Crystal	Symmetry	Case	Functional	Remark	Volume [Å³/atom]	observed
HfSi5C6	P3m1	-	PBEsol	-	11	-
SnHfLaNaO6	I-4	-	PET-OMAD-S (machine-learned potential)	-	13	-
CoTa2	I4/mcm	under biaxial strain of +1% in the (001) plane	PBE	-	16	unstrained CoTa2 (I4/mcm): volume 15.49 Å³/atom (diffraction)
PtZrSi	P4222	-	PBEsol	-	19	PtZrSi (Pnma): volume 16.17 Å³/atom (295 K, diffraction)
W2Nb	Fmmm	-	PBE	-	17	-
SnGe2SiO8	Imm2	under 4 GPa pressure	LDA	-	9	-
SnGeSi2O8	Cmmm	under 10 GPa pressure	rigid-ion Morse (force field)	-	9	-
MgSiN2	P-6m2	-	r2SCAN	-	10	-
Sn2Si3C4Ge	P3m1	-	rev-vdW-DF2	-	15	-
Ni3Ru2Si10	I4/mmm	-	PET-OMat-S (machine-learned potential)	-	14	-
Ti2PbBaO6	Pmm2	-	MACE-MPA-0 (machine-learned potential)	-	14	-
AlAg3Na	P6/mmm	-	PW91	-	20	-
NbTi7	Im-3m	-	MACE-MPA-0 (machine-learned potential)	-	17	-
Ga2In2SSe3	R3m	under biaxial strain of +0.8% in the (0001) plane	PET-OMAD-S+D3(BJ) (machine-learned potential)	-	25	-
Na5Ag3O4	I4/mmm	-	MACE-MPA-0 (machine-learned potential)	-	17	-
Cs3BrI2	I4/mmm	under biaxial strain of -1.5% in the (001) plane	SevenNet-l3i5 (machine-learned potential)	-	56	-
PdNi3Si4	Pm	-0.5% uniaxial strain along [100]	GFN1-xTB (tight binding)	doubtful: it relaxed to a cell whose proportions differ from the given one's by over 8%	14	-
NiPt3Ge2Si2	Pm	-	PBE	-	15	-
CuSbPBr	P3m1	-	MACE-MPA-0+D3(BJ) (machine-learned potential)	-	21	-
Mo3TiC4	C2/m	under biaxial strain of +0.5% in the (001) plane	PET-OMAD-S (machine-learned potential)	-	10	-
NbTaO5	P2/m	-	PBEsol	-	12	-
SnMgO2	P21/m	-	LAK	-	17	-
Co3NiSiPb	P3m1	-	MACE-MPA-0 (machine-learned potential)	-	13	-
NbSi3C2Ge2	Cmm2	-	PBE	-	16	-
Sn4S2TeSe	Pm	at 1.5 GPa	LDA	-	25	-
Chevrel-phase Mo6LiSe8	-	under biaxial strain of -3% in the (0001) plane	GFN1-xTB (tight binding)	-	20	-
PtCoSi4	R-3m	-	LDA	-	14	-
WHfO5	Pm	-	PET-MAD-S 1.6 (machine-learned potential)	-	13	-
Ge3SiO8	C2/m	under uniaxial strain of -1% in the [001] direction	rigid-ion Morse (force field)	-	9	-
wurtzite GaAs	P63mc	-	PBEsol	-	23	GaAs (F-43m): volume 22.59 Å³/atom (diffraction)
cubic perovskite SnCaO3	Pm-3m	-	rigid-ion Morse (force field)	-	13	volume 12.28 Å³/atom (diffraction)
PdNiGe2	P21/m	-3% biaxial strain in the (001) plane	SevenNet-l3i5 (machine-learned potential)	-	15	-